{"compound": "Al1 Ga1 S1 Se1", "space_group": "P3m1", "system": "-1% (0001) biaxial strain", "method": "GW (G₀W₀@r2SCAN)", "calculated smallest direct gap [eV]": 3.485}
{"compound": "InGaAl2N4", "space_group": "P-42m", "system": "+2% biaxial strain in the (001) plane, other dimensions held", "method": "HSE06 hybrid DFT", "calculated smallest direct gap [eV]": 2.890}
{"compound": "In1 N4 Sc1 Y2", "space_group": "Cmmm", "method": "HSE06 hybrid DFT", "calculated smallest direct gap [eV]": 1.908}
{"compound": "yttrium oxyorthogermanate", "space_group": "Cmc2_1", "method": "SG4", "calculated smallest direct gap [eV]": 2.401}
{"compound": "Al2 Ga1 P3", "space_group": "C222_1", "method": "HSE06 hybrid DFT", "calculated smallest direct gap [eV]": 2.286}
{"compound": "fluorite-type magnesium fluoride", "method": "GW (G₀W₀@r2SCAN)", "calculated smallest direct gap [eV]": 11.62, "expt.": "MgF2 (P42/mnm): band gap 12.2 eV"}
{"compound": "half-Heusler TiIrSb", "space_group": "F-43m", "system": "+2.4% uniaxial strain along [110]", "method": "mBJ", "calculated smallest direct gap [eV]": 1.720, "expt.": "unstrained TiIrSb (F-43m): smallest direct gap 2.4 eV (powder, diffuse reflectance)"}
{"compound": "wurtzite ZnSe", "space_group": "P63mc", "method": "WC", "calculated smallest direct gap [eV]": 1.392, "expt.": "band gap 2.8 eV (wurtzite, 300 K, direct)"}
{"compound": "Au1 F1 Ra1 Se1", "space_group": "P4/nmm", "system": "-0.5% (110) biaxial strain", "method": "B1WC", "calculated smallest direct gap [eV]": 1.109}
{"compound": "Cl6 Fr2 Na1 Tl3", "space_group": "Amm2", "method": "HISS+SOC", "calculated smallest direct gap [eV]": 3.844}
{"compound": "magnesium ditelluride", "space_group": "Pnnm", "method": "HSE06 hybrid DFT", "calculated smallest direct gap [eV]": 1.473}
{"compound": "RbGaPH", "space_group": "P63mc", "system": "on the lattice of RbAlPH", "method": "M05-2X", "calculated smallest direct gap [eV]": 4.804}
{"compound": "MgZn4Se2Te3", "space_group": "R3m", "system": "-1% uniaxial strain along [1-100]", "method": "r2SCAN+SOC", "calculated smallest direct gap [eV]": 0.848}
{"compound": "YSF", "space_group": "Pnma", "method": "DD-r2SCANH", "calculated smallest direct gap [eV]": 4.810}
{"compound": "Cd3 Te4 Zn1", "space_group": "P-43m", "method": "r2SCANh", "calculated smallest direct gap [eV]": 1.791}
{"compound": "B3 In1 N4", "space_group": "Pm", "method": "GGA-PBEsol", "remark": "doubtful: the gap is so narrow that the bands may be crossed or inverted", "calculated smallest direct gap [eV]": 0.053}